Computed values

When ZnN2 (C2/m) is calculated with GGA-PBEsol, the volume is 13.0 Å3/atom.

We ran vdW-DF3-opt2 on Cd₄S₂SeTe (#160) and found that its volume is 28.6 Å3/atom.

We ran PET-OMat-S (machine-learned potential) on Mg2Zn5S7 (R3m) and found that its volume is 21.0 Å3/atom.

We ran rigid-ion Morse (force field) on Mg3ZnO4 (Cmmm) (at 6 GPa) and found that its volume is 9.1 Å3/atom.

We ran AM05 on CaSiTe₄Zn (#82) and found that its volume is 32.2 Å3/atom.

We ran GGA-PBEsol on CrTaF6 (Fm-3m) and found that its volume is 17.4 Å3/atom.

We ran WC on LiS₂Y (#141) and found that its volume is 19.9 Å3/atom.

We ran GGA-PBEsol on AlCuSe₂ (#84) (ε_biax = +0.75% in the (001) plane) and found that its volume is 25.1 Å3/atom. Experiment gives unstrained AlCuSe2 (I-42d) a volume of 21.54 Å³/atom (diffraction).

When BiTaTi₂ (#123) is calculated with r²SCAN, the volume is 18.8 Å3/atom.

When BiNaO₆Sn₂ (#44) is calculated with r²SCAN, the volume is 12.8 Å3/atom.

When BaZn4Ge2Si (P4/mmm) is calculated with r²SCAN, the volume is 19.6 Å3/atom.

We ran SCAN on Mg₅N₂Sb₂Sr (#139) and found that its volume is 18.2 Å3/atom.

When F₆RhZn (#148) is calculated with PET-OMat-S (machine-learned potential), the volume is 13.1 Å3/atom.

When Ga3AlPAs3 (Pmm2) (+0.5% biaxial strain in the (001) plane) is calculated with SevenNet-0 (machine-learned potential), the volume is 23.0 Å3/atom.

When C₂NTi₃ (#164) is calculated with SevenNet-l3i5 (machine-learned potential), the volume is 10.0 Å3/atom.

We ran GGA-PBEsol on MgS₃SeZn₃ (#160) and found that its volume is 20.8 Å3/atom.

We ran HSE12+SOC on η-AuSn₄ (#68) (+0.8% axial strain in the [001] direction) and found that its volume is 25.2 Å3/atom. In experiments on unstrained AuSn4 (Aea2), the volume is 24.84 Å³/atom (diffraction).

We ran HSE on rutile SnO2 (P42/mnm) (-3% uniaxial strain along [001]) and found that its volume is 11.9 Å3/atom. As measured, unstrained SnO2 (P42/mnm) has a volume of 11.92 Å³/atom (diffraction).

We ran r2SCAN+SOC on PdPt₂Zn₄ (#139) and found that its volume is 15.4 Å3/atom.

We ran r²SCAN on B₂Rh₂Y (#70) and found that its volume is 14.2 Å3/atom.

When MgPtZn (#38) is calculated with r2SCAN+SOC, the volume is 15.1 Å3/atom.

When P₂Se₃ (#164) is calculated with HSE06+D3(BJ), the volume is 19.6 Å3/atom.

When As₃STi₂ (#99) is calculated with MACE-MPA-0 (machine-learned potential), the volume is 16.8 Å3/atom.

We ran HSEsol+SOC on CaO₆SrTeZn (#8) and found that its volume is 11.9 Å3/atom.